Within r²SCAN+D3(BJ), 2H-SnS2 (space group P-3m1, No. 164) (biaxially strained by -1.6% in the (10-10) plane) (remark: without LO-TO splitting) is found to have a highest zone-center phonon frequency of 349 cm⁻¹. In the lab, unstrained SnS2 (P-3m1) shows a highest zone-centre phonon of 339 cm⁻¹ (single crystal, room-temperature far-infrared reflectivity). PdSiS3 (space group C2/m) (-2.25% uniaxial strain along [010], other dimensions held) was studied in HSE06, where its theoretical smallest direct gap equals 2.531 eV. Within WC, Au1 La1 O2 (space group R-3m, No. 166) is found to have a volume of 19.1 Å³ per atom. Ti1 Zr5 (space group C2/m, No. 12) was studied in GGA-PBEsol, where its elastic Debye temperature equals 216.5 K. Z-phase TaCrN (space group P4/nmm, No. 129) was studied in HISS+SOC, where its volume equals 10.8 Å³ per atom. Within GGA-PBEsol, C4 Mo1 Ti4 W1 (space group Pm, No. 6) (remark: without LO-TO splitting) is found to have a highest zone-center phonon frequency of 709 cm⁻¹. Within GGA-PBEsol, chalcopyrite ZnSnAs2 is found to have a formation energy of -0.15 eV per atom. As measured, it has a formation enthalpy of -58.6 kJ/mol. Within GGA-PBEsol, MgZrNi2 (space group Amm2) is found to have a lowest optical phonon at the zone centre (negative if imaginary) of 138.9 cm⁻¹.